Compound; Space group; System; observed; Method; Remark; Result
MgBe2P2(11-20) surface; P-3m1; 9.1 Å film; -; HSE06 hybrid DFT; -; theoretical smallest direct gap 1.832 eV
Ba2Sr2Ca3; R-3m; Sr_Ca^{0} (next to 2 Ba and 6 Sr), 28-atom cell, from the pure elements; -; r2SCAN meta-GGA; -; formation energy -0.05 eV
Nb5Tl; Cmmm; -; -; r²SCAN-L; -; density of states within about 0.4 eV of the Fermi level 0.854 states/eV per atom
AuAgIn; I4mm; Ag_Au^{0}, 27-atom cell; -; r²SCAN+D3(BJ); -; density of states within about 0.4 eV of the Fermi level 0.305 states/eV per atom
LaScGa6; P4/mmm; In_Ga (next to 8 Ga and 4 La), 1 in 24; -; r²SCAN+SOC; -; density of states within about 0.4 eV of the Fermi level 0.418 states/eV per atom
CsKTe3; Cmc21; -; -; PET-OMAD-S (machine-learned potential); -; "shear modulus (Hill average) 8.09 GPa; Young's modulus (Hill average) 20.81 GPa; highest zone-centre vibration of the computed cell 157.6 cm⁻¹; Poisson's ratio (Hill average) 0.287; longitudinal speed of sound in a polycrystal 2.416 km/s; transverse speed of sound in a polycrystal 1.321 km/s"
Nb2Ru3Al; P4/mmm; -; -; vdW-DF; -; density of states within about 0.2 eV of the Fermi level 0.883 states/eV per atom
Sb2AsS2; C2/m; ultrathin sheet, 3 layers; -; HISS+SOC; -; theoretical smallest direct gap 1.316 eV
PtCu5Ni; P1; -; -; r2SCAN meta-GGA; -; "density 11.38 g/cm³; mean distance to the nearest neighbour 2.517 Å; lattice constant a 4.425 Å; lattice constant b 4.439 Å; lattice constant c 4.452 Å; mean distance from Ni to its 12 nearest neighbours 2.556 Å"
tetragonal strontium titanate; -; As_O (6-fold site), 1 in 24; -; MS0; -; "net spin moment of the cell 1 μB; largest spin moment on one atom 0.366 μB"
delta-Pd2Al3; -; -; -; optPBE-vdW; -; density of states within about 0.4 eV of the Fermi level 0.246 states/eV per atom
Mg14CuAl; P-6m2; Al_i^{0}, 48-atom cell; -; AM05; -; density of states within about 0.4 eV of the Fermi level 0.386 states/eV per atom
Hf3SSe3Te2; P3m1; V_S^{0}, 36-atom cell, from the pure elements; -; MS-PBEl; doubtful: it includes the strain energy of another functional's geometry; formation energy 4.26 eV
RbPO3; P21/c; (100) surface, 11.9 Å film; -; r²SCAN+D3(BJ)-ATM; -; electron affinity 0.66 eV
BaTlAs; P3m1; -; -; PET-OMat-S (machine-learned potential); -; "shear modulus (Hill average) 13.86 GPa; Young's modulus (Hill average) 35.60 GPa; elastic constant C11 55.53 GPa; elastic constant C12 20.28 GPa; elastic constant C13 19.83 GPa; elastic constant C33 29.23 GPa"
Rb2OsF2Cl4; C2/m; Os_Rb^{0}, 36-atom cell; -; r2SCAN meta-GGA; -; "mean outward shift of the defect site's first shell of neighbours 0.104 Å; largest shift of a host atom 0.395 Å"
SrAg2GeS4; I222; Cu substituting for Ag, 1 in 8; undoped SrAg2GeS4 (tetragonal Ag2BaGeS4 type, I-42m): band gap = 1.73 eV (powder, diffuse reflectance); r2SCAN meta-GGA; -; "theoretical widest gap near the Fermi level 0.869 eV; theoretical gap between filled and empty levels 0.869 eV"
AlBN2; P3m1; -; -; PBE0@PBE; -; "theoretical widest gap near the Fermi level 6.268 eV; theoretical gap between filled and empty levels 6.268 eV"
LaCoC; P21/c; -; -; HSE06 hybrid DFT; doubtful: it includes the strain energy of another functional's geometry; formation energy -0.02 eV per atom
Zr3Ni4Si2(10-10) surface; P-62m; 10.9 Å film; -; HSE06 hybrid DFT; -; theoretical band gap 0.00 eV
RbAu2PSe4; I222; (010) surface, 16.0 Å film; -; DFT (PBEsol); -; electron affinity 3.72 eV
Na2AgAsS4(100) surface; I-4; 7.0 Å film; -; TASK; -; theoretical smallest direct gap 2.622 eV
kesterite Cu2ZnGeTe4; -; Hf_Zn, 1 in 4; -; DFT (PBEsol); doubtful; "net spin moment of the cell 0.370 μB; largest spin moment on one atom 0.115 μB"
InGaAsSb; Cm; (010) surface, 8.6 Å film; -; sX-LDA; -; theoretical band gap 1.25 eV
WFeCo2; P4/mmm; Ti substituting for W, 1 in 8; -; optB88-vdW; -; density of states within about 0.4 eV of the Fermi level 1.037 states/eV per atom
Fr5PtPoO2; P4/mmm; neutral Pt vacancy, 36-atom cell, from the pure elements; -; DFT (PBEsol); -; formation energy 1.27 eV
NbWMo2; Fm-3m; neutral Nb vacancy, 32-atom cell, from the pure elements; -; r²SCAN+SOC; -; formation energy 4.37 eV
BaAu3Ge; C2/m; Al substituting for Ge, 1 in 6; -; r2SCAN meta-GGA; -; substitution energy -0.57 eV
Ga3Al5P4As4; R3m; neutral P vacancy (site 3 of 4), 48-atom cell; -; mTASK; -; largest spin moment on one atom 0.175 μB
ScTiNi4Al2; P4/mmm; Si_Al (14-fold site), 1 in 8; -; DFT-LDA; -; density of states within about 0.4 eV of the Fermi level 0.676 states/eV per atom
Pt7Cu4; P-1; (010) surface, 4.6 Å film; -; DFT (PBEsol); -; surface energy 2.19 J/m²
Ba6PtS5; C2/m; -; -; r²SCAN+rVV10; -; "theoretical widest gap near the Fermi level 2.873 eV; theoretical gap between filled and empty levels 2.873 eV"